DFT results

CaMnAlF7 in P2/m by GGA-PBEsol => largest atom-resolved magnetic moment 4.05 μB, magnetic polarization J 0.00 T, energy gain of the FM state over the most stable alternative spin configuration -10 meV per magnetic atom
HfRhBi in Pnma by r2SCAN, with independent particles => optical constant k of the film at 365 nm 2.59, real part of the film's complex refractive index at 365 nm 2.91
Hg3Cd5As4Br4 in P2/m by r2SCAN+rVV10 => ΔH_f -0.43 eV/atom
pentavanadium trisilicide in I4/mcm by r²SCAN => volume per atom 12.8 A^3/atom [experiment: volume = 13.21 Å³/atom (diffraction)]
uranium dodecaboride in Fm-3m by r²SCAN => ρ_calc 5.91 g cm⁻³, energy above the convex hull of competing phases -62 meV atom⁻¹, E_coh 6.41 eV/atom, DOS(E_F) 0.24 per eV per atom [experiment: density = 5.86 g/cm³ (cubic, theoretical density)]
sodium nitrite in Imm2 by r2SCAN+rVV10 => ΔH_f -0.98 eV/atom [experiment: formation enthalpy = -358.65 kJ/mol (298 K)]
CaTa3ON5 in P1 by HSE => optical permittivity ε_opt 7.75, min ω_opt(Γ) 118 1/cm, top of the phonon spectrum at Γ with the LO–TO correction applied 945 1/cm
OsBeSi in I4mm by r²SCAN => ρ_calc 11.14 g cm⁻³, E_coh 6.04 eV/atom
ScRh(BO3)2 in R-3, (10-14) facet by r²SCAN => γ_surf 1.18 J/m2
ThCoBi in F-43m by r²SCAN => ρ_calc 11.56 g cm⁻³, energy above the convex hull of competing phases 61 meV atom⁻¹, E_coh 4.76 eV/atom
GaV3O9 in C2/c by r²SCAN => magnetic moment per atom 0.00 μ_B/atom
Ge3Te2O12 in R-3 by r²SCAN => ΔH_f -1.34 eV/atom